At the r2SCAN level, the Re-Ir-Zn compound Re2Ir3Zn (P4/mmm) shows an average volume per atom of 14.2 Å³ per atom.

At the r2SCAN+D3(BJ) level, CIP (Pmmn) shows a mh* (harmonic average over directions) of 1.416 m0.

According to PBEsol+D3(BJ), BiF3 (P63/mmc) has an average volume per atom of 12.5 Å³ per atom. As measured, BiF3 (Fm-3m) has a volume of 12.09 Å³/atom (295 K, diffraction).

According to PET-MAD-S 1.6+D3(BJ) (machine-learned potential), C4Br4S3 (P-1) (under 2 GPa) has an average volume per atom of 20.1 Å³ per atom.

At the PBEsol level, Tl2NbBr2I4 (I4/mmm) shows an average volume per atom of 33.8 Å³ per atom.

At the r2SCAN+D3(BJ) level, 4H-SnS2 (P63mc) (+1% uniaxial strain along [11-20]) shows an average volume per atom of 23.1 Å³ per atom.

According to r2SCAN+rVV10, WRuCu (I4mm) has a formation enthalpy of 0.19 eV/atom.

At the r2SCAN level, BaCrS2O8 (R-3) shows a ρ of 4.086 g/cm³, an average nearest-neighbor distance of 1.652 Å, a lattice constant a of 4.930 Å, a cell parameter along the c axis of 22.09 Å and a mean bond length between the Cr site and its 6 nearest neighbours of 2.158 Å.

At the HSE06 level, Mo2GaC (R-3m) (remark: without LO-TO splitting) shows a maximum zone-center phonon frequency (no LO-TO splitting) of 649 cm-1.

According to rSCAN, the hafnium tin platinum sulfide HfSnPt2S8 (P2/m) has a calculated bandgap energy of 1.08 eV.

At the LDA level, Ti3Nb3Au2 (R32) (remark: doubtful: it includes the strain energy of another functional's geometry) shows a formation enthalpy of -0.31 eV/atom.

According to PBEsol, the Sc-Fe-Ir compound Sc2Fe3Ir (R-3m) (magnetic ordering: UUD) has a magnetic moment of 0.17 μB/atom.

According to AM05, La2PdNiPb2 (P-6m2) has a formation enthalpy of -0.52 eV/atom.

According to HSE03, a 2D form of copper chloride CuCl2 has a calculated bandgap energy of 2.19 eV.

At the PET-OMat-S (machine-learned potential) level, the Sr-Ag-Cd compound Sr2AgCd (P2_1/m) shows a Hill shear modulus of 10.57 GPa, a Young's modulus (Voigt–Reuss–Hill average) of 27.69 GPa, a VRH Poisson's ratio of 0.309, an isotropic aggregate VP of 2.823 km/s, a transverse wave speed cT in a polycrystalline solid of 1.484 km/s and a Debye temperature (elastic) of 152.2 K.

According to HSE06, In5N3As2 (R3m) has a calculated bandgap energy of 0.00 eV.

According to vdW-DF-cx, ZrIr2Pt (P4/mmm) has a bulk modulus of 284 GPa.

According to HSE06, In3Al2N2As3 (R3m) has a density of states N(E) averaged over approximately EF ± 0.2 eV of 0.054 states/eV per atom.

At the LDA level, MgTa2O6 (P42/mnm) (-3% biaxial strain in the (001) plane) shows an average electron effective mass of 1.26 m0.

According to r2SCAN, the barium copper silver antimonide Ba2CuAgSb2 (P-6m2) (+2% [11-20] uniaxial strain) has an E_strained − E_unstrained of 3.088 meV atom⁻¹ and an axial stress under uniaxial loading (tensile positive) of 1.639 GPa.

At the rVV10 level, C10HgMn2O10 (P-1) shows a formation enthalpy of -0.86 eV/atom.

According to RPA@r2SCAN, ZrCo3Ge4 (Pm) has a formation enthalpy of -0.18 eV/atom.

According to rVV10, the Co-Zn compound Co4Zn (I4/m) (120° spin spiral) has a magnetic moment of 0.00 μB/atom.

At the LDA level, PtPdTe3Se (P3m1) shows an average volume per atom of 22.7 Å³ per atom.

At the r2SCAN level, the Pd-Ag-Sn compound Pd3Ag2Sn (Cmmm) shows a density of states N(E) averaged over approximately EF ± 0.2 eV of 0.266 states/eV per atom.

According to PBEsol, scheelite LuNbO4 (I41/a) has a static dielectric constant ε0 of 23.2. As measured, LuNbO4 (C2/c) has a static permittivity of 17.4 (ceramic, microwave frequency (GHz)).

At the optB88-vdW level, MnCo2In (Fm-3m) shows a density of states N(E) averaged over approximately EF ± 0.2 eV of 0.862 states/eV per atom, a mean Fermi velocity ⟨vF⟩ of 1.942 10⁵ m/s, a spin polarisation in the vicinity of the Fermi level of 30.07 %, a Hill shear modulus of 61.48 GPa, a Young's modulus (Voigt–Reuss–Hill average) of 163.5 GPa and a C11 of 202.7 GPa.

At the LDA level, C18H12P4 (P-1) shows a mh* (harmonic average over directions) of 1.750 m0.

At the HSE12s level, BeCu2GeS4 (I-4) (-1.5% biaxial strain in the (001) plane) shows a calculated direct gap Eg,dir of 2.812 eV and a median of the energy distribution of optical transitions of 7.109 eV.

At the PBEsol level, ZnB2O4 (I4/m) shows a lowest q = 0 optical phonon frequency ν_opt (minus sign if imaginary) of 148.0 cm-1.

At the PBEsol level, wurtzite ZnS (under biaxial strain of +1.5% in the (11-20) plane) shows a relative change in the (11-20) interplanar spacing of -1.192 %.

According to PET-OMat-S+D3(BJ) (machine-learned potential), Na2Sb2TeSe3 (P1) has an average volume per atom of 27.1 Å³ per atom.